{"compound": "hexagonal Cu2AlGaO4", "space_group": "P-6m2, no. 187", "method": "DD-r²SCANH", "calculated band gap [eV]": 3.24, "experimental value": "CuAl0.5Ga0.5O2 (alloy, R-3m): band gap 2.84 eV (optical absorption)"}
{"compound": "orthorhombic BeCd3TeS3", "space_group": "Amm2, no. 38", "method": "PBEsol+D3(BJ)", "hole mass (harmonic mean over directions) [m_e]": 0.272, "median energy of the optical transitions [eV]": 5.038}
{"compound": "tetragonal Ca3HfTiO7", "space_group": "I4mm, no. 107", "system": "at 12 gigapascals", "method": "r²SCAN", "volume [Å³ per atom]": 12.2}
{"compound": "hexagonal Ca3Ta2O3Se4", "space_group": "P6_3, no. 173", "method": "SevenNet-l3i5 (machine-learned potential)", "energy of formation [eV per atom]": -1.97}
{"compound": "tetragonal Sr2ErPt4Si3", "space_group": "P-4m2, no. 115", "method": "GGA-PBEsol", "lattice constant a [Å]": 4.298, "lattice constant c [Å]": 10.57, "density [g/cm³]": 10.26, "mean distance to the nearest neighbour [Å]": 2.642, "shortest distance from Si to its first shell of neighbours [Å]": 2.389, "longest distance from Si to its first shell of neighbours [Å]": 3.039}
{"compound": "triclinic C26H18Se2", "space_group": "P-1, no. 2", "system": "at 0.5 gigapascals", "method": "r²SCAN+D3(BJ)", "remark": "doubtful: two programs disagree under rVV10", "hole mass (harmonic mean over directions) [m_e]": 3.299}
{"compound": "trigonal Ti6C", "space_group": "P-31m, no. 162", "method": "r²SCAN", "bulk modulus [GPa]": 131}
{"compound": "monoclinic C2ZnN2S2", "space_group": "C2/m, no. 12", "system": "at 0.5 gigapascals", "method": "DSH", "calculated band gap [eV]": 3.78}
{"compound": "hexagonal Mn2MoN", "space_group": "P-6m2, no. 187", "method": "HSE", "remark": "doubtful: it includes the strain energy of another functional's geometry", "energy of formation [eV per atom]": 0.48}
{"compound": "monoclinic C6H4ClNO", "space_group": "P2_1, no. 4", "system": "at 1 gigapascals", "method": "M06-HF", "calculated smallest direct gap [eV]": 9.143}
{"compound": "monoclinic Ca4Mg2As2BiSb", "space_group": "Cm, no. 8", "system": "uniaxial [001] strain of +1%", "method": "GGA-PBEsol", "mean electron mass [electron masses]": 0.30}
{"compound": "titanite-type CaGe2O5", "space_group": "C2/c, no. 15", "system": "at 8 gigapascals", "method": "r²SCAN", "onset of strong absorption (10 per μm) [eV]": 5.409, "reflectance at 589 nm [%]": 9.626, "refractive index at 589 nm": 1.900, "extinction coefficient at 589 nm": 0.000, "refractive index at 193 nm": 2.233, "extinction coefficient at 193 nm": 0.317}
{"compound": "monoclinic MgMnMo2O8", "space_group": "P2, no. 3", "system": "+1% (010) biaxial strain", "method": "PBEsol+U", "largest spin moment on one atom [μB]": 4.561}
{"compound": "FeGe2", "space_group": "P4/mmm", "system": "spins ferromagnetic", "method": "MS0", "remark": "doubtful", "volume [Å³ per atom]": 14.9}
{"compound": "rhombohedral ZnGeN2", "space_group": "R3m, no. 160", "method": "GGA-PBEsol", "lowest optical phonon at the zone centre (negative if imaginary) [cm⁻¹]": 119.7}
{"compound": "chalcopyrite AgAlSe2", "space_group": "I-42d, no. 122", "system": "uniaxial [110] strain of +1.6%", "method": "GGA-PBEsol", "calculated band gap [eV]": 1.07, "experimental value": "unstrained AgAlSe2 (chalcopyrite, I-42d): band gap 2.55 eV"}
{"compound": "Pt3AgAu", "space_group": "Cm", "system": "Cm order", "method": "GGA-PBEsol", "density of states within about 0.4 eV of the Fermi level [states/eV per atom]": 0.889}
{"compound": "Pb2CdSnTe4", "space_group": "P2/m", "method": "HSEsol", "calculated band gap [eV]": 0.00}
{"compound": "tetragonal Ca2NiN2", "space_group": "I4/mmm, no. 139", "system": "sheared by +1.2% between the [001] and [110] axes", "method": "mBEEF", "net moment [μB per atom]": 0.00}
{"compound": "rhombohedral CoPd", "space_group": "R-3m, no. 166", "system": "at 12 gigapascals", "method": "PBEsol+DMFT", "largest lasting moment of a d shell in the paramagnet [μB]": 1.789, "largest instantaneous moment of a d shell [μB]": 1.930}
{"compound": "orthorhombic RuCu2Al4", "space_group": "Cmmm, no. 65", "method": "HSEsol", "remark": "doubtful: the k-mesh, or the interpolation on it, may be too coarse", "shear modulus (Hill average) [GPa]": 92.65, "Young's modulus (Hill average) [GPa]": 229.2}
{"compound": "tetragonal UPd2Si2", "space_group": "I4/mmm, no. 139", "system": "+1.2% (001) biaxial strain", "method": "r²SCAN", "density of states within about 0.4 eV of the Fermi level [states/eV per atom]": 0.925, "largest spin moment on one atom [μB]": 2.464, "energy relative to the unstrained cell [meV/atom]": 2.494, "mean in-plane stress, positive in tension [GPa]": 2.013, "experimental value": "unstrained UPd2Si2 (I4/mmm): ordered moment 1.96 μB (powder, for U, 4.2 K, neutron diffraction)"}
{"compound": "orthorhombic ordered Ta0.125Nb0.875", "space_group": "Immm, no. 71", "method": "PET-MAD-S 1.6 (machine-learned potential)", "energy of formation [eV per atom]": 0.00}
{"compound": "tetragonal HfZr4MoSi4", "space_group": "P4/m, no. 83", "method": "MACE-MPA-0 (machine-learned potential)", "volume [Å³ per atom]": 17.7}